{"compound": "H-LaBO3", "space_group": "P21/m", "method": "hybrid DFT (HSE06)", "calculated E_gap [eV]": 6.26}
{"compound": "alpha-GeTe", "space_group": "R3m", "system": "(11-20) surface, 10.4 Å film", "method": "PW91", "CBM depth below vacuum [eV]": 4.22, "lab value": "GeTe (R3m): electron affinity 4.2 eV (2e+20 carriers per cm³, from Al-Al2O3-GeTe junction, tunnelling)"}
{"compound": "TiW4", "space_group": "R-3m", "method": "DFT-PBEsol", "remark": "doubtful: it includes the strain energy of another functional's geometry", "formation energy from the elements [eV atom⁻¹]": -0.10}
{"compound": "Sb4S3Se3", "space_group": "P2/m", "method": "PBE+D3", "remark": "doubtful: the gap is so narrow that the bands may be crossed or inverted", "calculated minimum direct energy gap [eV]": 0.044, "lab value": "Sb4S3Se3 (alloy, Pnma): band gap 1.33 eV (nanostructure, optical absorption)"}
{"compound": "GaAlB3N5", "space_group": "R3m", "system": "Sn substituting for Al, 1 in 4", "method": "DFT-PBEsol", "remark": "doubtful: the moment doesn't fit the electron count, so bands are partly filled on this k-mesh", "total magnetization of the cell [μB]": 0.627, "maximum spin magnetic moment on a single atom [μB]": 0.122}
{"compound": "Cu2Ni3(110) surface", "space_group": "I4/mmm", "system": "film 5.2 angstroms in thickness", "method": "DFT-PBEsol", "average nearest-neighbor distance ⟨d_NN⟩ [angstrom]": 2.427, "film thickness measured between the outermost atomic centers [angstrom]": 3.512, "shortest interatomic contact [angstrom]": 2.390}
{"compound": "ordered RuGe0.5Si0.5(100) surface", "space_group": "P2_1", "system": "film 9.6 angstroms in thickness", "method": "DFT-PBE", "work function [eV]": 4.58}
{"compound": "Ge7Si", "space_group": "R3m", "system": "neutral Ge vacancy (site 2 of 7), 32-atom cell, Ge-rich", "method": "MACE-MPA-0 (machine-learned potential)", "defect formation enthalpy ΔH_f [eV]": 1.86}
{"compound": "Ga4In2Au3(0001) surface", "space_group": "P-3m1", "system": "film 10.8 angstroms in thickness", "method": "DFT-PBEsol", "DOS within ~0.2 eV of E_F [states/eV per atom]": 0.357}
{"compound": "thortveitite-type magnesium pyroarsenate(110) surface", "system": "film 5.1 angstroms in thickness", "method": "DFT-PBEsol", "CBM depth below vacuum [eV]": 4.24}
{"compound": "Al2Ga2InSbAs4", "space_group": "Cm", "method": "HSE06@PBE", "calculated E_gap [eV]": 0.89}
{"compound": "Nb3Sb", "space_group": "Pm-3n", "method": "PET-OMat-S (machine-learned potential)", "bulk modulus K [GPa]": 154}